- Cm AlGa3N4(010) [wurtzite (11-20)] on P-4m2 AlInP2(100) [zincblende (110)]: r2SCAN+rVV10 work of separation (WoS) 1.55 J/m², shortest distance across the interface 1.79 angstrom, interface dipole (ID) -0.710 eV
- tr6-CaSi<sub>2</sub>: r²SCAN heat of formation -0.43 eV/atom [experiment: formation enthalpy -113.4 kJ/mol (6-layer polytype, powder, 298 K, Knudsen effusion mass spectrometry and microbalance)]
- single-layer HfS<sub>2</sub> contacted by Ti(10-10): r2SCAN+rVV10 with HSE06 band edges (remark: the sheet didn't stay whole; this method failed a lab check: a barrier's change between two contacts, against spectra) n-type Schottky barrier height 0.584 eV, p-type Schottky barrier height 1.47 eV
- cubic Pt(111)/monoclinic AlNbO<sub>4</sub>(20-1) Schottky contact, fit 3: r2SCAN+rVV10 with HSE06 band edges (remark: this method failed a lab check: a barrier's change between two metals on one substrate) n-type Schottky barrier height 2.82 eV, p-type Schottky barrier height 2.29 eV
- monoclinic ScTaO<sub>4</sub>(010)/tetragonal MnF<sub>2</sub>(100): r2SCAN+rVV10 with HSE06 band edges VBO (ScTaO<sub>4</sub> relative to MnF<sub>2</sub>) -1.44 eV, CBO (ScTaO<sub>4</sub> relative to MnF<sub>2</sub>) -0.463 eV
- hexagonal SrAg<sub>5</sub>(0001)/trigonal AlAsO<sub>4</sub>(0001): r2SCAN+rVV10 shortest distance across the interface 2.33 angstrom, interface dipole (ID) -0.626 eV
- KNbO<sub>3</sub>/LaAl<sub>x</sub>Lu<sub>1−x</sub>O<sub>3</sub> (x = 0.25) heterojunction, (001) orientation, at the in-plane lattice constant of KNbO<sub>3</sub>: a dielectric-dependent hybrid + spin-orbit coupling (remark: this method failed a lab check: barrier for electrons) CBO (LaAl<sub>0.25</sub>Lu<sub>0.75</sub>O<sub>3</sub> relative to KNbO<sub>3</sub>) 3.86 eV
- monoclinic Bi<sub>2</sub>Se<sub>3</sub>O<sub>10</sub>(100)/orthorhombic SrNb<sub>6</sub>O<sub>16</sub>(010): r2SCAN+rVV10 work of separation (WoS) 0.636 J/m², shortest distance across the interface 2.11 angstrom, interface dipole (ID) -0.292 eV
- Pd(111) on HfSiO4(101) (zircon structure): r2SCAN+rVV10 film–substrate separation 2.28 angstrom
- cubic ScB<sub>12</sub>(100)/orthorhombic GeS(001), fit 3: r2SCAN+rVV10 shortest distance across the interface 1.88 angstrom, interface dipole (ID) 0.222 eV
- SnO on PtO2: HSE06 with r2SCAN's spin-orbit shift computed E<sub>g</sub>(PtO<sub>2</sub>) 3.43 eV, computed E<sub>g</sub>(SnO) 3.96 eV
- tetragonal YPO<sub>4</sub>(100)/cubic Si(111): r2SCAN+rVV10 with HSE06 band edges VBO (YPO<sub>4</sub> relative to Si) -4.40 eV, CBO (YPO<sub>4</sub> relative to Si) 2.35 eV
- orthorhombic VB(010)/cubic Cu(110), fit 3: r2SCAN+rVV10 work of separation (WoS) 4.07 J/m², shortest distance across the interface 2.13 angstrom, contact potential difference Φ(VB) − Φ(Cu) -0.672 eV
- monoclinic NbTe2 in C2/m: r2SCAN+rVV10 heat of formation -0.55 eV/atom
- K<sub>x</sub>Ag<sub>1−x</sub>NbO<sub>3</sub> (x = 0.5)/BiScO<sub>3</sub> heterojunction, (001) orientation, at the in-plane lattice constant of BiScO<sub>3</sub>: a dielectric-dependent hybrid + spin-orbit coupling (remark: this method failed a lab check: barrier for electrons) CBO (BiScO<sub>3</sub> relative to K<sub>0.5</sub>Ag<sub>0.5</sub>NbO<sub>3</sub>) 1.01 eV
- InP/In<sub>x</sub>Ga<sub>1−x</sub>As (x = 0.3125) heterojunction, (001) orientation, at the in-plane lattice constant of InP: HSE06 + spin-orbit coupling CBO (In<sub>0.3125</sub>Ga<sub>0.6875</sub>As relative to InP) -0.281 eV, VBO (InP relative to In<sub>0.3125</sub>Ga<sub>0.6875</sub>As) -0.515 eV, computed E<sub>g</sub>(InP) 1.38 eV, computed E<sub>g</sub>(In<sub>0.3125</sub>Ga<sub>0.6875</sub>As) 0.589 eV
- CuZn(110) on Hf-ended SrHfO3(101) (orthorhombic perovskite structure): r2SCAN+rVV10 with HSE06 band edges n-type Schottky barrier height 2.73 eV
- Fm-3m SnF3(100) on F-43m InP(110): r2SCAN+rVV10 work of separation (WoS) 0.454 J/m², shortest distance across the interface 2.28 angstrom, interface dipole (ID) 0.408 eV
- rhombohedral B<sub>6</sub>O(01-12)/tetragonal HfO<sub>2</sub>(100): r2SCAN+rVV10 with HSE06 band edges VBO (B<sub>6</sub>O relative to HfO<sub>2</sub>) 2.44 eV, CBO (B<sub>6</sub>O relative to HfO<sub>2</sub>) -1.06 eV
- LaAl<sub>x</sub>Sc<sub>1−x</sub>O<sub>3</sub> (x = 0.5)/SrHf<sub>x</sub>Sn<sub>1−x</sub>O<sub>3</sub> (x = 0.5) heterojunction, (001) orientation, at the in-plane lattice constant of Ba<sub>0.5</sub>Pb<sub>0.5</sub>Zr<sub>0.5</sub>Ge<sub>0.5</sub>O<sub>3</sub>: a dielectric-dependent hybrid + spin-orbit coupling (remark: this method failed a lab check: barrier for electrons) CBO (SrHf<sub>0.5</sub>Sn<sub>0.5</sub>O<sub>3</sub> relative to LaAl<sub>0.5</sub>Sc<sub>0.5</sub>O<sub>3</sub>) 0.00896 eV
- a-Er<sub>0.5</sub>Ta<sub>0.5</sub>O<sub>1.71</sub>N<sub>0.19</sub>/4H-SiC interface: r2SCAN with hybrid band edges (remark: a learned potential made the glass; this method failed a lab check: barrier for electrons; 4f levels left out) conduction-band offset ΔE<sub>c</sub> (Er<sub>0.5</sub>Ta<sub>0.5</sub>O<sub>1.71</sub>N<sub>0.19</sub> relative to 4H-SiC) 0.118 eV
- cubic PdSb<sub>2</sub>(100)/cubic RbH(100): r2SCAN+rVV10 shortest distance across the interface 1.80 angstrom, interface dipole (ID) 2.03 eV
- tetragonal Ag<sub>2</sub>BaGeS<sub>4</sub>(100)/tetragonal CuInSe<sub>2</sub>(101): r2SCAN+rVV10 with HSE06 band edges VBO (Ag<sub>2</sub>BaGeS<sub>4</sub> relative to CuInSe<sub>2</sub>) 0.0245 eV, CBO (Ag<sub>2</sub>BaGeS<sub>4</sub> relative to CuInSe<sub>2</sub>) 0.909 eV
- P-3m1 Ag2BaS2(10-11) on Pnnm RuSb2(010): r2SCAN+rVV10 work of separation (WoS) 0.485 J/m², shortest distance across the interface 2.44 angstrom, interface dipole (ID) -0.842 eV
- hexagonal AlN(11-20)/rhombohedral Al<sub>2</sub>O<sub>3</sub>(01-12), fit 2: r2SCAN+rVV10 with HSE06 band edges VBO (AlN relative to Al<sub>2</sub>O<sub>3</sub>) 1.49 eV, CBO (AlN relative to Al<sub>2</sub>O<sub>3</sub>) -1.06 eV
- monoclinic NbSb<sub>2</sub>(10-1)/tetragonal Pt<sub>2</sub>Si(101): r2SCAN+rVV10 work of separation (WoS) 1.52 J/m², shortest distance across the interface 2.53 angstrom, contact potential difference Φ(NbSb<sub>2</sub>) − Φ(Pt<sub>2</sub>Si) -0.286 eV
- Pnma NiSi(001) on Fm-3m PbS(110): r2SCAN+rVV10 (remark: this method failed a lab check: work of separation) work of separation (WoS) 1.42 J/m²
- hexagonal Mg(0001)/hexagonal Pt<sub>2</sub>B(0001), fit 3: r2SCAN+rVV10 work of separation (WoS) 3.40 J/m², shortest distance across the interface 2.53 angstrom, contact potential difference Φ(Mg) − Φ(Pt<sub>2</sub>B) -1.53 eV
- monoclinic TaSe<sub>3</sub>(10-1)/rhombohedral HgIn(10-14), fit 2: r2SCAN+rVV10 work of separation (WoS) 0.650 J/m², shortest distance across the interface 2.89 angstrom, contact potential difference Φ(TaSe<sub>3</sub>) − Φ(HgIn) 1.16 eV
- K impurity in Ni at T = 600 K: r²SCAN grain-boundary segregation free energy ΔG<sub>seg</sub> -1.94 eV, strongest segregation energy -2.02 eV, excess volume per solute atom 13.1 Å³
- cubic TbZn(110)/orthorhombic Y<sub>3</sub>TaO<sub>7</sub>(100) Schottky contact: r2SCAN+rVV10 with HSE06 band edges (remark: this method failed a lab check: a barrier's change between two metals on one substrate; 4f levels left out) n-type Schottky barrier height 0.374 eV, p-type Schottky barrier height 4.69 eV
- trigonal GeO<sub>2</sub>(10-10)/hexagonal WSe<sub>2</sub>(0001): r2SCAN+rVV10 with HSE06 band edges VBO (GeO<sub>2</sub> relative to WSe<sub>2</sub>) -4.09 eV, CBO (GeO<sub>2</sub> relative to WSe<sub>2</sub>) -0.0770 eV